Calculated properties

InAlAsSb in Pm
functional: B3PW91
remark: doubtful: the run may have ended in a false, metastable or unconverged electronic or spin state
computed minimum direct band gap: 0.202 eV

In2SeS in R3m
functional: GW (G0W0@PBEsol)
computed minimum direct band gap: 1.131 eV

3C-SiC in F-43m, +2% uniaxial strain along [001], other dimensions held
functional: GFN1-xTB (tight binding)
computed minimum direct band gap: 3.800 eV
experiment: unstrained SiC (3C, F-43m): smallest direct gap 5.8 eV (X5v-X1c critical point transition, assigned with band calculation, reflectivity)

rhombohedral SnHfMn2O6 in R3
functional: HSE06
computed minimum direct band gap: 3.357 eV
highest spin magnetic moment among all atomic sites: 4.559 Bohr magnetons

RbGeI3 in Pm-3m, at 2 GPa
functional: HSE06@PBE
computed minimum direct band gap: 0.770 eV

orthorhombic ordered Zr0.25Ti0.75O2 in C222, +2.4% equibiaxial strain in (010)
functional: PW91
computed minimum direct band gap: 2.018 eV

orthorhombic plumbous bromide (PbBr2) in Pnma, +1% strain applied along the [100] axis
functional: HSE06@PBE
computed minimum direct band gap: 3.372 eV

cubic zirconium(IV) oxide in Fm-3m, under 6 GPa
functional: PBE0
computed minimum direct band gap: 6.304 eV
experiment: ZrO2 (monoclinic, P21/c) at ambient pressure: smallest direct gap 5.3 eV (electron energy loss spectroscopy)